With PBE, we obtain for WP2 (space group Cmc21) a density of states N(E) averaged over approximately E_F ± 0.2 eV of 0.184 states/eV per atom.

Calculations on hcp aluminium with PET-MAD-S 1.6 (machine-learned potential) yield a volume per atom of 16.0 A^3/atom. Measurements on Al (Fm-3m) find a volume of 16.41 Å³/atom (diffraction).

With r2SCAN, we obtain for the (110) surface of B2 NiAl (space group Pm-3m) (8.2 Å film) a density of states N(E) averaged over approximately E_F ± 0.2 eV of 0.488 states/eV per atom.

Calculations on chalcostibite CuSbS2 (space group Pnma) with r2SCAN+D3(BJ) (remark: doubtful: it includes the strain energy of another functional's geometry) yield an enthalpy of formation of -0.36 eV per atom. In experiments on CuSbS2 (Pnma), the formation enthalpy is -126.9 kJ/mol, or -0.3288 eV/atom (powder, 298 K, EMF with a Cu+ solid electrolyte).

Calculations on NbReSi (space group #157) with PBE yield a density of states N(E) averaged over approximately E_F ± 0.4 eV of 0.586 states/eV per atom.

Calculations on a VNbO₄(100) slab (space group #44) (6.0 Å thick layer) with PBE yield a density of states N(E) averaged over approximately E_F ± 0.2 eV of 0.283 states/eV per atom, a spin polarization near the Fermi level of 99.02 % and a largest local magnetic moment (spin contribution) of 1.596 Bohr magnetons.

Calculations on ZrTiGe₂Si₂ (space group #22) with rev-vdW-DF2 yield a density of states N(E) averaged over approximately E_F ± 0.2 eV of 0.366 states/eV per atom.

With PBE, we obtain for Bi substituting for Ge (site 1 of 2) in SnGe2SiO8 (space group Cmm2) (1 in 4) a lattice parameter along the a axis of 6.469 Å, a b lattice parameter of 6.598 Å, a cell parameter along the c axis of 6.049 Å, a doped-site bond distance d_avg, averaged over the 6 nearest neighbours of 2.173 Å and a volumetric strain based on volume per atom of 7.778 %.

With r2SCAN, we obtain for manganese substituting for titanium (Mn_Ti) in ZrTi₂N₃ (space group #71) (10% Mn substitution) a density of states N(E) averaged over approximately E_F ± 0.4 eV of 0.373 states/eV per atom, a spin polarization near the Fermi level of -4.59 %, a total spin moment per cell of 4.518 Bohr magnetons and a largest local magnetic moment (spin contribution) of 4.132 Bohr magnetons.

With PBE+D3(BJ), we obtain for Te substituting for Se (next to 3 Nb) in NbMoSe4 (space group P-6m2) (1 in 16) a density of states N(E) averaged over approximately E_F ± 0.4 eV of 0.401 states/eV per atom.

Calculations on a two-dimensional structure of SnPtSe₄ (space group #15) (number of layers: 1) with PBE+D3(BJ) yield a valence band maximum below the vacuum level of 5.89 eV.

With PBEsol, we obtain for Bi₂TaNbO₈ (space group #6) (remark: doubtful: the cell and its end members may not have kept one structure) an alloy formation enthalpy from the Pmn21 parent compounds BiTaO₄ and BiNbO₄ of -0.515 meV/atom.

With MACE-MPA-0+D3(BJ) (machine-learned potential), we obtain for MgCaO2 (space group R-3m) a volume per atom of 11.5 A^3/atom.

With PBE, we obtain for a CdZnS₂(112̄0) slab (space group #156) (7.9 Å thick layer) an electron affinity (EA) of 4.06 eV.

With PBEsol, we obtain for cadmium substituting for nickel (Cd_Ni) in cubic perovskite potassium trifluoronickelate (1 of 6 replaced) a calculated maximum bandgap in the neighbourhood of the Fermi energy of 1.016 eV and a calculated energy gap between occupied and unoccupied states of 1.016 eV. In the lab, undoped KNiF3 (cubic perovskite, Pm-3m) shows a band gap of 6.2 eV (approximate value).

With PBEsol, we obtain for the (110) surface of GeSi3 (space group Pmn21) (10.4 Å film, hydrogen-capped) an electron affinity (EA) of 3.65 eV.

Calculations on a neutral Li interstitial in wurtzite AlN (space group P63mc) (36-atom cell) with LAK (remark: doubtful) yield a total spin moment per cell of 0.111 Bohr magnetons and a largest local magnetic moment (spin contribution) of 0.002 Bohr magnetons.

Calculations on MgCdSn₂O₆ (space group #26) with PBE yield a mass density of 6.471 g cm⁻³, a mean nearest-neighbor separation of 2.099 Å, a lattice parameter along the a axis of 7.962 Å, a b lattice parameter of 5.453 Å, a cell parameter along the c axis of 5.558 Å and an average distance from Cd to its 4 nearest neighbors of 2.265 Å.

With r2SCAN, we obtain for hafnium substituting for titanium (Hf_Ti) in C54 titanium disilicide (1 of 12 replaced) a density of states N(E) averaged over approximately E_F ± 0.4 eV of 0.329 states/eV per atom.

With PBEsol, we obtain for the (001) surface of ScLuO3 (space group C2/m) (17.6 Å film) a valence band maximum below the vacuum level of 6.07 eV.

With LDA, we obtain for a neutral missing tantalum atom (v_Ta) in Ta₆SnGe (space group #200) (pure-element reservoirs, 32-atom supercell) (remark: doubtful: it includes the strain energy of another functional's geometry) a formation energy of 2.24 eV.

With revPBE, we obtain for a (101̄0)-oriented slab of AuS (gold monosulfide) (around 10 angstroms thick, outermost sulfur swapped out for tellurium) a density of states N(E) averaged over approximately E_F ± 0.2 eV of 0.888 states/eV per atom.

With LDA, we obtain for a neutral missing gallium atom (v_Ga) (site 4 of 5) in Ga₅AlAs₄Sb₂ (space group #1) (pure-element reservoirs, 24-atom supercell) (remark: doubtful) a formation energy of 3.01 eV.

With PBEsol, we obtain for a Mg₂SSe(112̄0) slab (space group #166) (7.5 Å thick layer) a valence band maximum below the vacuum level of 5.16 eV.